Calculated properties

1. tin(IV) sulfide (space group Fd-3m, no. 227): DFT (r2SCAN) electronic dielectric constant 6.37, ionic contribution to the dielectric constant 6.20, optical index n 2.52, optical anisotropy Δn 0.000, below-gap reflectance 0.187, electronic polarizability 10.9 Å³ per formula unit [experiment: SnS2 (CdI2 type, P-3m1): size of the birefringence = 0.69 (single crystal, at 690 nm); SnS2 (P-3m1): electronic permittivity = 5.7 (along c), refractive index = 2.16 (along c)]
2. Bi4Ir2O11 (space group P-1, no. 2): hybrid DFT (HSE06) electronic dielectric constant 10.0, optical index n 3.17, optical anisotropy Δn 0.881, below-gap reflectance 0.270, electronic polarizability 42.4 Å³ per formula unit
3. Y2MoO5 (space group Pnma, no. 62): r2SCAN+U and HSE06 electronic dielectric constant 4.94, ionic contribution to the dielectric constant 11.9, optical index n 2.22, optical anisotropy Δn 0.069, below-gap reflectance 0.144, electronic polarizability 12.3 Å³ per formula unit
4. bismite (bismuth trioxide): hybrid DFT (HSE06) electronic dielectric constant 5.60, optical index n 2.37, optical anisotropy Δn 0.156, below-gap reflectance 0.165, electronic polarizability 12.1 Å³ per formula unit [experiment: refractive index = 2.45 (at 589 nm)]